DFT results

ordered Ta₀.₅Nb₀.₅S₀.₅Se₁.₅ (space group P3m1), neutral point defect Va_{Ta}, relative to the pure elements, supercell of 24 atoms / PBE+D3(BJ) / formation enthalpy: 4.05 eV
Mg₃Sn intermetallic, (0001) slab, ~10 Å thick, outermost Mg replaced by In / LDA / E_vac − EF: 4.19 eV
FeB-type TiSi (space group Pnma), (001) surface, 10.0 Å film / GGA-PBE / surface energy σ: 2.43 J/m²
cubic BaZrO3 (space group Pm-3m) / GGA-PBE / static dielectric constant κ: 65.6 [expt.: static permittivity 43 (cubic perovskite)]
V₃Si₄As₂ (space group C222), (001) surface, 19.3 Å thick film / GGA-PBEsol / E_vac − EF: 4.36 eV
PtNi3Si8 (space group P4/mmm), Pd substituting for Ni (site 1 of 2), 1 in 6 / r²SCAN / density of states N(E) averaged over approximately EF ± 0.4 eV: 0.262 states/eV per atom
β-ZrNI / PBE+D3(BJ) / hole eff. mass (directional harmonic avg.): 0.637 m_0
Hf3S3Te2Se (space group P31m), sheet, 1 layer / LDA (remark: doubtful) / E_vac − E_VBM: 5.10 eV
AuCuSn₂ intermetallic (space group P-3m1), (10-10) surface, 14.7 Å thick film / PET-OMAD-S (machine-learned potential) / surface energy σ: 0.75 J/m²
In2SeS (space group P-3m1), sheet, 1 layer / PBE+D3 (remark: doubtful: it includes the strain energy of another functional's geometry) / formation energy per atom: -0.51 eV atom⁻¹
hcp Cd / GGA-PBEsol / atomic volume: 21.2 Å^3/atom [expt.: volume 21.59 Å³/atom (diffraction)]
Pu2C3-type La₂C₃, neutral point defect Va_{La}, supercell of 40 atoms, under lanthanum-rich conditions / GGA-PBE / formation enthalpy: 1.92 eV
silver indium sulfide (AgInS₂) (space group Pna2₁) / PET-MAD-S 1.6+D3(BJ) (machine-learned potential) / formation energy per atom: -0.62 eV atom⁻¹
Ta4NbMoC6 (space group Cm) / r²SCAN / mean Mo–neighbor distance (6 nearest neighbors): 2.241 Å / mean Nb–neighbor distance (6 nearest neighbors): 2.241 Å
Li2ZnSiGeO6 (space group P2) / rigid-ion Morse (force field) / ω_max(Γ) of the simulation cell: 1036 cm⁻¹ / mixing energy relative to Li₂ZnGe₂O₆ and Li₂ZnSi₂O₆ in the P2 structure: 4.778 meV atom⁻¹
SbInSeTe2 (space group R3m), sheet, 1 layer / PBE+D3(BJ) / average electron effective mass: 0.25 m_0